First-principles data

beta-Ge3N4 (space group P63/m) was studied in r²SCAN+rVV10, where its volume per atom equals 12.3 Å3/atom.
Within PBE, y-Y2Si2O7 is found to have a volume per atom of 13.2 Å3/atom. As measured, Y2Si2O7 (P21/m) has a volume of 12.79 Å³/atom (diffraction).
cubic BaSrDyTaO6 (space group No. 216) was studied in PBE, where its volume per atom equals 15.3 Å3/atom.
tetragonal ordered Mg0.5Zn0.5SiAs2 (space group No. 82) ([110] axis strained uniaxially by -1.2%) was studied in r2SCAN, where its volume per atom equals 22.3 Å3/atom.
trigonal Lu2MnGeTe5 (space group No. 156) was studied in rev-vdW-DF2, where its volume per atom equals 29.3 Å3/atom.
Within PBEsol, cubic NaPb3 (space group No. 221) is found to have a volume per atom of 28.5 Å3/atom. Experimentally, it has a volume of 29.13 Å³/atom (diffraction).
rhombohedral ordered Ga1.5Al0.5O3 (space group No. 146) (under biaxial strain of +2% in the (0001) plane) was studied in GFN1-xTB (tight binding), where its volume per atom equals 10.6 Å3/atom.
Within PBEsol, hexagonal Ba2Li2CS (space group No. 187) is found to have a volume per atom of 21.2 Å3/atom.
Within rigid-ion Morse (force field), pyrophanite (MnTiO3) (space group R-3) (-4.5% biaxial strain in the (0001) plane) is found to have a volume per atom of 10.5 Å3/atom. In experiments on unstrained MnTiO3 (R-3), the volume is 10.89 Å³/atom (diffraction).
orthorhombic ordered Sn0.4Si0.6 (space group No. 44) (under biaxial strain of +1% in the (100) plane) was studied in LDA, where its volume per atom equals 25.4 Å3/atom.
Within PET-MAD-S 1.6 (machine-learned potential), beta-SiC is found to have a volume per atom of 10.3 Å3/atom. Experiment gives SiC (F-43m) a volume of 10.35 Å³/atom (diffraction).
Within SevenNet-0 (machine-learned potential), Mg2HfZrO6 (space group Fm-3m) is found to have a volume per atom of 13.8 Å3/atom.
Within PBE+D3(BJ), zinc blende GaAs (space group No. 216) ([110] axis strained uniaxially by +0.8%) is found to have a volume per atom of 23.3 Å3/atom. Experimentally, unstrained GaAs (F-43m) has a volume of 22.59 Å³/atom (diffraction).
rhombohedral Sb (space group R-3m) was studied in r2SCAN, where its volume per atom equals 31.5 Å3/atom. In the lab, it shows a volume of 30.20 Å³/atom (diffraction).
Ru4GeSi3 (space group R3) (+1.2% uniaxial strain along [0001]) was studied in PBEsol, where its volume per atom equals 13.3 Å3/atom.
LiNbO3-type MnSnO3 (under an applied pressure of 2.5 GPa) was studied in PBEsol, where its volume per atom equals 11.6 Å3/atom. When MnSnO3 (R-3) at ambient pressure is measured, the volume is 12.02 Å³/atom (diffraction).
rhombohedral KGeI3 (space group No. 160) was studied in PET-OMat-S (machine-learned potential), where its volume per atom equals 46.2 Å3/atom.
Within PBE, Ni12AsP2 (space group Pm) is found to have a volume per atom of 11.4 Å3/atom.
monoclinic Sc2O3 (space group No. 12) was studied in CHGNet 0.3.0 (machine-learned potential), where its volume per atom equals 12.4 Å3/atom. As measured, Sc2O3 (Ia-3) has a volume of 11.92 Å³/atom (diffraction).
TiMo (space group Cmmm) was studied in PET-MAD-S 1.6 (machine-learned potential), where its volume per atom equals 16.0 Å3/atom.
MgCd2O3 (space group P-3m1) (-1% biaxial strain in the (0001) plane) was studied in PBE, where its volume per atom equals 12.2 Å3/atom.
Within PBE, rhombohedral NaVSe2 (space group No. 166) is found to have a volume per atom of 21.2 Å3/atom.
brookite TiO2 (space group Pbca) (-1% uniaxial strain along [001]) was studied in GFN1-xTB (tight binding), where its volume per atom equals 9.6 Å3/atom. In the lab, unstrained TiO2 (Pbca) shows a volume of 10.72 Å³/atom (diffraction).
Ta3Te4 (space group P63/m) was studied in PBEsol, where its volume per atom equals 25.1 Å3/atom.